First-principles data

According to optPBE-vdW, the Sc2NS (11-20) surface [#194] (5.0 Å thick) (remark: doubtful: it includes the strain energy of another functional's geometry) has a surface energy γ of 1.77 J/m².
According to PBEsol, K2Sr2STe2 [Immm] has a polycrystalline transverse sound velocity of 1.657 km/s and an elastic Debye temperature θD of 168.3 K.
According to PBEsol, the Ta3Zr2Si4 (010) surface [#14] (6.8 Å thick) has a surface energy γ of 2.79 J/m².
According to PBEsol, a (10-10) film of K2AlF6 (about 10 Å thick (on the ordered crystal's own axes)) has an average DOS within approximately ±0.2 eV of the Fermi level of 1.516 states/eV per atom.
According to r2SCAN+D3(BJ), Bi on the Pt site (site 1 of 2) in Pt4TiSe10 [#164] (1/12 substitution) has an energy of substitution of 1.30 eV.
According to BLYP, Sc on the Zr site in InRhZrMg [#216] (1/16 substitution) (remark: doubtful: it includes the strain energy of another functional's geometry) has an energy of substitution of -0.03 eV.
At the HSE06 level, a thin (11-20)-oriented layer of ordered K0.5Na0.5GeAs (thickness ≈ 8 Å, Li substituted for the outermost Na) (remark: doubtful: the cells may differ in a second way, such as a distortion that only some of them made, so their differences needn't come from the stated change) shows an EA of 2.09 eV.
According to AM05, C on the P site (site 3 of 3) in ordered In0.2Al0.8P0.6Sb0.4 [#8] (1/9 substitution) (remark: doubtful: it includes the strain energy of another functional's geometry) has an energy of substitution of 2.17 eV.
According to PET-OMat-S (machine-learned potential), TaYN2 [#166] has an enthalpy of formation of -1.44 eV/atom.
According to HISS, ordered Ga3.5Al0.5N3P [#156] has an average DOS within approximately ±0.4 eV of the Fermi level of 0.020 states/eV per atom.
According to HSE06, BiSc6O12 [#148] has an average DOS within approximately ±0.4 eV of the Fermi level of 0.430 states/eV per atom.
According to r2SCAN, P on the S site (4-fold site) in Sc3S4 [#65] (x_P = 6.25%) has a lattice parameter a of 7.434 Å, a lattice parameter b of 10.25 Å, a cell length c of 3.697 Å, a mean dopant-site bond length (CN = 4) of 2.548 Å and a volumetric strain based on volume per atom of 0.615 %.
At the PBEsol level, a (11-20) film of RbTeF6 (about 8 Å thick (on the ordered crystal's own axes)) shows a lattice parameter a of 5.291 Å, a lattice parameter b of 6.968 Å, a mean nearest-neighbour distance of 2.116 Å and a thickness between the outermost atoms of 6.896 Å.
Measurements on ScYO3 (phase not stated) find a band gap of 5.8 eV (film, co-sputtered on Ge). According to HSE06, Pb on the Sc site (site 2 of 2) in ScYO3 [#146] (1/8 substitution) has a computed largest eigenvalue gap in the neighborhood of the Fermi level of 3.196 eV, a computed HOMO-LUMO gap of 1.293 eV, a total spin magnetic moment of the cell of 1 μB and a maximum local spin moment of 0.187 μB.
At the rev-vdW-DF2 level, Hf2PSeS [#1] shows a mean atomic volume of 21.0 Å^3/atom.
At the rSCAN level, Rb2GeClI3 [#71] shows a hole eff. mass (directional harmonic avg.) of 0.146 mₑ.
According to r2SCAN, a thin (111)-oriented layer of Co6Hf2B (thickness: approx. 9 Å, indexing: ordered cell, substitution: Fe for outermost Co) has a net magnetization of 0.92 μ_B/atom.
According to r2SCAN, a neutral Pt vacancy (site 3 of 4) in Ca2ScPt7P3 [I-4m2] (26-atom cell) has an average DOS within approximately ±0.4 eV of the Fermi level of 0.326 states/eV per atom.
When bulk HgTlCl3 (Pnma) is measured, the band gap is 2.74 eV (single crystal, 292 K, optical absorption edge). According to HISS, the HgTlCl3 (010) surface [#62] (6.4 Å thick) has a computed minimum direct band gap of 4.674 eV.
At the HSE12 level, K on the Sr site (15-fold site) in Al2Cu4Sr3 [#12] (1/9 substitution) shows an average DOS within approximately ±0.4 eV of the Fermi level of 0.387 states/eV per atom.
According to HSE06+D3(BJ), Cu4Sb4Se3STe4 [Pm] (remark: doubtful: it includes the strain energy of another functional's geometry) has an excess enthalpy over a mechanical mixture of R-3m CuSbSeTe and R-3m CuSbSTe of 0.761 meV per atom.
According to PET-OMAD-S (machine-learned potential), VNbP8 [#5] has an enthalpy of formation of -0.42 eV/atom.
At the PBEsol level, the Sn2SrTe3 (11-20) surface [#164] (4.5 Å thick) shows an ionisation energy of 4.66 eV.
According to PET-OMat-S (machine-learned potential), MoW4Nb [#38] has an enthalpy of formation of -0.05 eV/atom.